First-principles data

Y₂O₃ in R-3c by PET-OMAD-S (machine-learned potential) -> atomic volume 14.3 Å3/atom [expt.: Y2O3 (Ia-3): volume 14.87 Å³/atom (diffraction)]
Ga5InP2As4 in R3 by MACE-MPA-0 (machine-learned potential) -> wavenumber of the lowest-lying optical phonon at the Brillouin zone centre (negative if imaginary) 63.17 cm^-1